Compound; Space group; Case; Functional; Remark; Result; experimental value
monoclinic SrAl2O4; #4; -; r²SCAN; -; "optical dielectric constant 2.75; wavenumber of the softest optical phonon 71 cm^-1; maximum zone-center phonon frequency with LO-TO splitting 938 cm^-1; dielectric factor 1/ε∞ − 1/ε0 in the Fröhlich coupling 0.250"; -
monoclinic Zr5O2N(310) surface; #15; -; r²SCAN; -; surface energy 1.90 J m-2; -
columbite-type CaNb2O6; -; -; Boltzmann equation in r2SCAN; -; "proportion of the phonon thermal conductivity due to interband tunnelling at 300 K in r2SCAN 14.3 %; ratio of maximum to minimum directional lattice thermal conductivity at 300 K from the Boltzmann transport equation with the r2SCAN functional 1.93; r2SCAN BTE phonon thermal conductivity κ_ph in the direction of poorest heat conduction at 300 K 2.98 W/(m K); mode-averaged phonon linewidth normalized by frequency at 300 K with the r2SCAN meta-GGA 2.0 %; lattice thermal conductivity (κ_xx + κ_yy + κ_zz)/3 at 300 K (r2SCAN, BTE) 3.96 W/(m K)"; -
orthorhombic Gd2(CN2)NBr; #65; -; HSE; -; calculated E_g^dir 2.76 eV; -
rhombohedral ordered Mg0.8Zn0.2Se; #160; -; r2SCAN+rVV10; -; calculated E_g^dir 2.54 eV; -
1T-PtS2; #164; scheme: MBD-FI, parts: layers; HSE06+MBD-FI (on r2SCAN+rVV10's structures); -; E_exf (HSE06+MBD-FI) 14.3 meV Å⁻²; -
monoclinic Ti3Nb2C4(31-2) surface; #12; -; r²SCAN; -; surface energy 1.96 J m-2; -
trigonal Sc2TaC2; #164; -; GGA-PBEsol; -; square-wire resistivity ρ (w = 8 nm, T = 300 K, SOC included) 23.4 μΩ-cm; -
cubic PtSi; #198; -; r2SCAN, from the Fermi surface; -; mean plasma frequency 1.14 eV; PtSi (Pnma): plasma energy 3.69 eV (film, IR ellipsometry)
orthorhombic Y3IrGa3; #63; -; r²SCAN; -; "shear modulus G 44 GPa; Young's modulus 114 GPa"; -
SnSb2Te4; R-3m; -; rev-vdW-DF2; -; V/N 32.6 Å^3/atom; volume 31.94 Å³/atom (diffraction)
Na2MgSnS4; I-4; temperature: 300, mass of: Mg, mass: 112.0; Boltzmann equation in the hybrid HSE06, with Mg's mass set to 112; -; "off-diagonal share of the phonon thermal conductivity at 300 K in an HSE06 BTE calculation with the mass of one atomic species changed 7.68 %; four-phonon scattering fraction for heat-carrying phonons at 300 K (BTE, HSE06, one element's mass changed) 13.9 %; median mean free path for heat conduction at 300 K from the phonon Boltzmann equation with HSE06 and a modified mass for one element 26.4 nm; HSE06 phonon BTE thermal conductivity in the a direction at 300 K with a modified mass for one atomic species 2.35 W/(m K); BTE-calculated LTC along the b axis at 300 K using the HSE06 hybrid functional with one element assigned a different mass 2.35 W/(m K); c-axis lattice thermal conductivity κ_l at T = 300 K from Boltzmann transport with the HSE06 hybrid functional and a modified mass for one element 2.24 W/(m K)"; -
V2MnB2; P4/mbm; -; r2SCAN+DMFT at 600 K with a fixed double counting, paramagnetic, from the conductivity under 0.5 eV; -; effective plasma frequency ω_p from the DMFT optical spectral weight below 0.5 eV 4.43 eV; -
orthorhombic ordered Cd0.8Zn0.2S; #36; -; HSE; -; calculated band-gap energy 2.37 eV; -
orthorhombic Bi2GeO5; #36; -; r²SCAN; -; lattice thermal conductivity along the most conductive direction at 300 K (BTE, r2SCAN) 1.91 W/(m K); -
orthorhombic Ti3MnB4; #47; -; r²SCAN; -; "shear modulus G 183 GPa; Young's modulus 430 GPa"; -
triclinic Mg3Fe3(PO4)4; #1; -; r2SCANh; -; calculated band-gap energy 2.83 eV; -
rhombohedral LiGe3SbTe5(10-17) surface; #160; -; r2SCAN+rVV10; perhaps lowered by a distortion; surface energy 0.39 J m-2; -
rhombohedral Sc7BCl12; #146; -; r²SCAN; -; "shear modulus G 25 GPa; Young's modulus 59 GPa"; -
trigonal Li2ZrCl6; #162; -; HSE; -; calculated band-gap energy 4.84 eV; -
hexagonal Mg3GeO5; #186; -; r²SCAN; -; "density 3.68 g cm⁻³; decomposition energy ΔE_d (compound minus competing phases) 168 meV/atom; energy of cohesion 5.07 eV atom⁻¹"; -
tetragonal Zn2SiTe4; #121; -; r2SCAN with spin-orbit coupling; -; "relative weight of the Rashba component in the r2SCAN conduction-band-edge spin texture 0.00 %; single-axis share of the spin texture at the conduction band minimum in r²SCAN 50 %; overall single-axis fraction of the CBM spin texture (r2SCAN) 50 %; valley splitting energy at the top of the valence band with the r2SCAN meta-GGA 0.000 meV"; -
tetragonal Sc2TiPt3; #123; -; r²SCAN; -; "density 11.67 g cm⁻³; decomposition energy ΔE_d (compound minus competing phases) 77 meV/atom; energy of cohesion 6.10 eV atom⁻¹; electronic DOS g(E_F) 0.73 per eV per atom"; -
monoclinic Zr2Nb2C3; #12; -; r²SCAN; -; V/N 13.8 Å^3/atom; -